Calculated properties

formula	space group	case	functional	remark	result	measured
Pb2ZrHfO6	Pmm2, #25	[001] axis strained uniaxially by +1.6%	HSE06@PBE	-	computed bandgap energy 3.24 eV	-
Al2Pb	I4/mmm, #139	-	DFT-r2SCAN	-	mean atomic volume 22.0 Å3/atom	-
tin sesquioxide	Cmcm, #63	in the unit cell of Pb2O3	HSE06@PBE	-	computed bandgap energy 1.89 eV	-
ordered RuGe0.75Si0.25	R3, #146	-	WC	doubtful: the gap is so narrow that the bands may be crossed or inverted	computed minimum vertical band gap 0.252 eV	-
RuMo2Si6	P-3m1, #164	-	DFT-r2SCAN	-	enthalpy of formation -0.10 eV atom⁻¹	-
ordered Zr0.5Ti0.5H	Pm, #6	(001)-plane biaxial strain: +1.5%	DFT-PBE	-	mean atomic volume 11.8 Å3/atom	-
VAsCl	P3m1	-	PBE+D3(BJ)	-	mean atomic volume 17.4 Å3/atom	-
lacunar spinel Mo4AlS8	F-43m, #216	-	HSEsol	-	magnetic moment 0.08 μ_B/atom	-
ilmenite-type manganese metastannate	-	-	DFT-HSE06	-	computed minimum vertical band gap 2.428 eV; maximum spin magnetic moment on a single atom 4.583 μ_B	-
In3GaSe2S2	P3m1	-	PET-OMat-S+D3(BJ) (machine-learned potential)	-	mean atomic volume 26.7 Å3/atom	-
Ta2VN3	P-6, #174	[1-100] axis strained uniaxially by -0.8%	DFT-PBEsol	-	mean atomic volume 10.5 Å3/atom	-
NbCr2Si6	C222, #21	-	DFT-PBE	-	mean atomic volume 13.0 Å3/atom	-
MnSiN2	Pna21	+3% shear strain between [100] and [001]	DFT-PBE	-	magnetic moment 0.00 μ_B/atom	-
HfZrW2Cr2	Imm2, #44	-	DFT-PBEsol	-	mean atomic volume 16.2 Å3/atom	-
InGaPAs	P3m1, #156	(0001)-plane biaxial strain: -1.6%	HSE03	-	computed bandgap energy 0.55 eV	-
SnGe	F-43m	-	rev-vdW-DF2	-	computed bandgap energy 0.00 eV	-
Cd2SeTe	P3m1	-	DFT-PBEsol	without LO-TO splitting	highest Γ-point phonon frequency 176 1/cm	-
ordered Mn3Sn0.5Ge0.5	P4/mmm, #123	uniaxial strain ∥ [100]: +1.5%, transverse dimensions constant	DFT-PBE	not the ground state	density of states within about 0.2 eV of the Fermi energy 1.044 states/eV per atom; spin polarization ratio near the Fermi energy -9.23 %; maximum spin magnetic moment on a single atom 2.260 μ_B; E(ε) − E(0) 1.763 meV per atom; σ (uniaxial, tension positive) 3.282 GPa	-
BaSrNiAsO6	P4/nmm, #129	-	DFT-PBEsol	-	enthalpy of formation -1.87 eV atom⁻¹	-
TiSiC2	R3m, #160	-	DFT (LDA)	-	enthalpy of formation -0.07 eV atom⁻¹	-
AlGaMgS4	-	2D sheet	DFT-r2SCAN	doubtful: it includes the strain energy of another functional's geometry	enthalpy of formation -1.01 eV atom⁻¹	-
TaNbSe3	P21/m, #11	[010] axis strained uniaxially by +1.5%	DFT-PBE	-	a 6.630 angstrom; lattice parameter b 3.485 angstrom; lattice parameter c 9.226 angstrom; density ρ 8.210 g/cc; mean NN distance 2.586 angstrom; shortest bond length from Ta to its first coordination sphere 2.531 angstrom	-
ordered AlSe0.5S0.5	R3m, #160	-	HSE06@PBE	-	computed bandgap energy 2.07 eV	-
manganese sulfide	R-3m, #166	(0001)-plane biaxial strain: -3.6%	DFT-PBEsol	-	strain perpendicular to the (0001) plane 3.428 %	-
anti-Ruddlesden-Popper Ca4Sb2O	-	-	PBE+D4	-	mean atomic volume 25.5 Å3/atom	volume 25.53 Å³/atom (diffraction)
NaCl-type cesium chloride	-	-	DFT (LDA)	-	directionally averaged hole effective mass (harmonic mean) 1.487 mₑ	-
Hg5S4Se	I-4m2	-	DFT-PBEsol	-	incompressibility 58 GPa	-
Co2Cu2InAl	P-6m2, #187	-	DFT-PBEsol	-	density of states at the Fermi energy 0.600 states/eV per atom; spin polarization ratio near the Fermi energy -27.06 %; maximum spin magnetic moment on a single atom 1.053 μ_B	-
rock-salt strontium telluride	-	-	GW (G₀W₀@PBE)	-	computed minimum vertical band gap 3.589 eV	smallest direct gap 3.6 eV (optical spectroscopy)
AuPSSe	R3m, #160	at p = 3 GPa	DFT-PBEsol	-	mean atomic volume 19.8 Å3/atom	-
Si3Ge2Sn	P3m1, #156	-	DFT-HSE06	-	computed minimum vertical band gap 0.277 eV	-
WMoGeSi3	Amm2	-	DFT-PBE	doubtful	density of states within about 0.2 eV of the Fermi energy 0.106 states/eV per atom	-